Calculated properties

* RuSr₂H₆ (No. 225): r2SCAN density 4.29 g/cm³, energy above competing phases -260 meV/atom, cohesive energy 3.36 eV/atom [lab value: density = 4.25 g/cm³ (fluorite-type metal lattice)]
* BiSBr (No. 62): r2SCAN hole mass in the heaviest direction 1.97 mₑ, holes' distance to the next band at their edge 0.00 eV, electrons' least distance to the next band, among the states near their edge 0.00 eV, holes' least distance to the next band, among the states near their edge 0.00 eV, limited density-of-states mass of the electrons in r2SCAN 1.73 mₑ
* spinel Cr₂ZnO₄: r2SCAN+U volume 10.3 Å³ per atom [lab value: volume = 10.32 Å³/atom (298 K, diffraction)]
* BaS₂C₂N₂ (No. 31): r2SCAN, of the electrons alone, at long wavelengths refractive index 1.738, birefringence 0.395
* AlPO₄ (No. 220): r2SCAN+rVV10 density 2.28 g/cm³, cohesive energy 5.98 eV/atom [lab value: AlPO4 (berlinite, P3121): density = 2.57 g/cm³]
* BiPb₂TlTe₄ (No. 65): r2SCAN+rVV10 lowest optical vibration 25 cm⁻¹, highest vibration at Γ, with the longitudinal shift 125 cm⁻¹
* In₃CdSb₄ (No. 215): PBEsol density 5.74 g/cm³, states at Fermi level 0.38 per eV per atom
* Ag₄BaTe₃ (No. 8): r2SCAN+rVV10 formation energy -0.57 eV per atom
* Hg2Sn3S8 (C2/m): HSE06 computed band gap 1.50 eV
* InPd₂La (No. 225): PET-OMat, harmonic, on a structure that the potential relaxed and DFT didn't lowest optical phonon at Γ (negative if imaginary) by a learned potential -13 cm⁻¹, highest phonon at Γ without the LO shift by a learned potential 130 cm⁻¹, lowest phonon among the waves that double the cell (negative if imaginary) by a learned potential -33 cm⁻¹, most imaginary phonon (negative, or 0 if there is none) by a learned potential -37 cm⁻¹, top of the phonon spectrum by a learned potential 142 cm⁻¹
* WNbK₃O₇ (No. 36): r2SCAN formation energy -2.50 eV per atom
* CsBrF₆ (No. 148): HSE06 computed band gap 5.26 eV
* GaScCs₂Cl₆ (No. 225): r2SCAN+rVV10 formation energy -2.17 eV per atom
* SnF₄ (No. 139): HSE06 computed band gap 5.67 eV
* TiSrO₃ (No. 167): a calculation of effective masses (r2SCAN on HSE06's structure, without spin-orbit coupling) hole mass in the lightest direction 1.90 mₑ, hole mass in the heaviest direction 1.90 mₑ, holes' distance to the next band at their edge 0.00 eV, electrons' least distance to the next band, among the states near their edge 0.00 eV, holes' least distance to the next band, among the states near their edge 0.00 eV
* NbAlO₄ (No. 60): r2SCAN+rVV10 computed band gap 3.21 eV
* Cu₂TmLiO₄ (No. 2): a learned potential height above the crystal of the lowest other structure that a search finds, as a learned potential alone relaxes both -11 meV per atom
* Ag₃KS₂ (No. 164): r2SCAN+rVV10 mean electron effective mass 0.39 electron masses
* CdKSb (No. 194): HSE06 computed band gap 0.76 eV
* vacancy-ordered double perovskite PdCs₂Br₆: rev-vdW-DF2 computed band gap 0.49 eV [lab value: band gap = 1.6 eV (vacancy-ordered perovskite, direct)]
* LuThS2 (R-3m): anisotropic Eliashberg theory in PBEsol superconducting temperature by anisotropic Eliashberg theory 0.0 K
* AgRhY₂ (No. 123): r2SCAN volume 21.9 Å³ per atom
* ThAu2Si2 (I4/mmm): r2SCAN formation energy -0.57 eV per atom
* half-Heusler SnPtTi: r2SCAN with independent particles and HSE06's gap limiting solar efficiency of a film 30 nm thick 8.6 %
* V₂ZrH₄ (No. 88): r2SCAN volume 8.3 Å³ per atom
* zeta-Nb₂O₅: HSE06 volume 12.0 Å³ per atom [lab value: volume = 11.91 Å³/atom (diffraction)]
* γ′-GaSe (No. 166): the Wannier-Mott model (on r2SCAN's masses and permittivity) radius of the exciton by the Wannier-Mott model 38.3 Å, binding energy of the exciton by the Wannier-Mott model 0.028 eV
* AcLi₂RbF₆ (No. 123): r2SCAN density 5.93 g/cm³, energy above competing phases 21 meV/atom, cohesive energy 4.94 eV/atom
* Ir₂Ca₂Ge (No. 71): r2SCAN net magnetic moment 0.00 μB per atom
* Hf₂Ba₃O₇ (No. 139): r2SCAN electronic permittivity 4.16, lowest optical vibration at Γ 64 cm⁻¹, highest vibration at Γ, with the longitudinal shift 685 cm⁻¹, mean frequency of the polar vibrations 149 cm⁻¹
* MoSi₂P₄ (No. 194): r2SCAN+rVV10 with independent particles and HSE06's gap, at long wavelengths long-wave birefringence by independent particles 0.423, long-wave refractive index by independent particles 3.58
* Ir₃Zr₄Sc₂Y (No. 127): r2SCAN net magnetic moment 0.00 μB per atom